Simulation summary

When CdCs2Ge3S8 (space group P212121) is calculated with HSE06+D3, the calculated minimum vertical gap between the valence and conduction bands is 3.42 eV. Experiment gives CdCs2Ge3S8 (P212121) a band gap of 3.38 eV (orthorhombic). When rhombohedral lithium niobate (space group R3c) is calculated with PBEsol, the bulk modulus is 113 GPa. In the lab, it shows a bulk modulus of 115.4 GPa (single crystal, 298 K, constant E, Reuss value from measured single-crystal elastic constants). We ran HSEsol on Fe2BP3O12 (space group P63/m) and found that its lattice parameter a is 8.020 Å and its unit-cell edge length c is 7.379 Å. As measured, it has a = 8.035, c = 7.416 Å (293 K, diffraction). When Ti4Ni2O (space group Fd-3m) is calculated with HSE06+D3, the spin moment per Ti atom is 0.47 μ_B and the spin moment per Ni atom is 0.54 μ_B. We ran HSE06+D3 on rock-salt sodium chloride and found that its Debye temperature is 338 K. Measurements on NaCl (Fm-3m) find a Debye temperature of 320 K (from elastic constants). When Al2Co3O12Si3 (space group Ia-3d) is calculated with HSEsol, the bulk modulus is 194 GPa. We ran B3LYP on O6RbTe2Y (space group Pnma) and found that its volume is 19.9 Å3/atom. As measured, it has a volume of 17.90 Å³/atom (298 K, diffraction). We ran PBEsol on jeppeite (potassium hexatitanate) and found that its lattice parameter a is 15.560 Å, its b lattice parameter is 3.781 Å, its unit-cell edge length c is 9.104 Å and its beta is 99.73 degrees. We ran PBEsol on Ba2InSmTe5 (space group Cmc21) and found that its heat of formation is -1.30 eV/atom. When rock-salt sodium iodide is calculated with vdW-DF3-opt2, the heat of formation is -1.29 eV/atom. Experimentally, it has a formation enthalpy of -288 kJ/mol (298 K). When TlPbI3 (space group Cmcm) is calculated with PBEsol, the calculated electronic band gap is 1.96 eV. As measured, it has a band gap of 2.3 eV (indirect). We ran HSE06+D3 on tungsten oxytetrafluoride (WOF4) (space group P-1) (remark: D3 may have made this false) and found that its lattice parameter a is 5.090 Å, its b lattice parameter is 8.638 Å, its unit-cell edge length c is 8.661 Å, its α is 112.34 degrees, its beta is 93.07 degrees and its interaxial angle gamma is 93.40 degrees. When bismuth tellurochloride (BiTeCl) (space group P63mc) is calculated with rev-vdW-DF2, the calculated minimum vertical gap between the valence and conduction bands is 1.17 eV. When it is measured, the band gap is 0.77 eV (an absorption edge that doping may raise slightly, at 5 K, by infrared transmission, on thin flakes). When fayalite (iron orthosilicate) is calculated with revPBE+D3 (remark: D3 may have made this false), the spin moment per Fe atom is 3.37 μ_B. Experiment gives it an ordered moment of 4.27 μB (olivine, for Fe, 40 K, neutron powder diffraction). When M'-YTaO4 (space group P2/c) is calculated with B3LYP, the heat of formation is -3.60 eV/atom. Experiment gives YTaO4 (P2/c) a formation enthalpy of -2067 kJ/mol (M' monoclinic, powder, 298 K, oxide melt solution calorimetry with literature oxide enthalpies). We ran rVV10 on B2 thallium bromide and found that its lattice parameter a is 4.002 Å. In the lab, it shows a = 3.94 Å (CsCl type). We ran r²SCAN+D3 on manganese titanate-I (remark: D3 may have made this false; the highest of several in any direction; with HSE06's ε∞) and found that its long-wavelength LO phonon frequency ωLO is 771 cm⁻¹. We ran HSE06 on tetragonal potassium superoxide (space group I4/mmm) and found that its volume is 18.2 Å3/atom. As measured, KO2 (I4/mmm) has a volume of 18.16 Å³/atom (diffraction). We ran vdW-DF3-opt2 on chalcopyrite lithium indium telluride and found that its calculated minimum vertical gap between the valence and conduction bands is 1.34 eV. When it is measured, the band gap is 1.5 eV (tetragonal, direct). We ran SCAN on rock-salt ytterbium telluride and found that its TO(Γ) frequency is 118 cm⁻¹. In experiments on YbTe (Fm-3m), the zone-centre TO phonon is 98 cm⁻¹ (IR). When rubidium graphite (RbC8) (space group Fddd) is calculated with r²SCAN0, the heat of formation is -0.05 eV/atom. In experiments on it, the formation enthalpy is -48.5 kJ/mol (from graphite and excess metal). We ran G0W0@r²SCAN, plus r²SCAN's shift by spin-orbit coupling on ClF6Na3Sn2 (space group R-3c) (structure relaxed at the r²SCAN level) and found that its calculated electronic band gap is 5.75 eV. Measurements on it find an optical gap of 3.88 eV (UV-vis-NIR diffuse reflectance edge). When L21 Cu2NiSn is calculated with r²SCAN+rVV10, corrected for spin-orbit coupling, the heat of formation is 0.06 eV/atom. Experiment gives Cu2NiSn (alloy, Fm-3m) a formation enthalpy of -56.39 kJ/mol (298 K, tin solution drop calorimetry). We ran PBE+U on sodium molybdate (Na2MoO4) (space group Fd-3m) and found that its static dielectric constant κ is 6.9. Measurements on Na2MoO4 (Fd-3m) find a static permittivity of 4.1 (ceramic, microwave, 13.394 GHz). When 2H-WSe2 (space group P63/mmc) is calculated with revTPSS (remark: without LO-TO splitting), the ω_max(Γ) is 309 cm⁻¹. In the lab, it shows a highest zone-centre phonon of 310 cm⁻¹ (resonant Raman scattering). We ran revPBE+D3 on lanthanum calcium oxyborate (Ca4LaO(BO3)3) (space group Cm) and found that its lattice parameter a is 8.150 Å, its b lattice parameter is 16.102 Å, its unit-cell edge length c is 3.626 Å and its beta is 101.29 degrees. Experiment gives it a = 8.168, b = 16.081, c = 3.63 Å (X-ray diffraction, on the paper's own axes). We ran revTPSS on C15 HfZn2 (space group Fd-3m) and found that its spin moment per Hf atom is 0.32 μ_B. We ran r²SCAN-L on SrB6 (space group Pm-3m) and found that its heat of formation is -0.51 eV/atom. In experiments on it, the formation enthalpy is -50.4 kcal/mol (298 K). We ran vdW-DF2 on CrOCl (space group Pmmn) and found that its elastic modulus C33 is 31.0 GPa, its elastic modulus C44 is 11.9 GPa and its elastic modulus C66 is 46.8 GPa. When scheelite-type lead tungstate is calculated with PBE+D3 (remark: D3 may have made this false), the volume is 15.2 Å3/atom. When PbWO4 (I41/a) is measured, the volume is 14.91 Å³/atom (diffraction). When thallium(I) oxide (Tl2O) (space group R-3m) is calculated with HSEsol, the calculated minimum vertical gap between the valence and conduction bands is 1.04 eV. When Li2O (space group Fm-3m) is calculated with RPBE, the elastic modulus C33 is 190 GPa, the elastic modulus C44 is 49.2 GPa and the elastic modulus C66 is 49.2 GPa. Experiment gives it a C44 of 59 GPa (300 K, inelastic neutron scattering).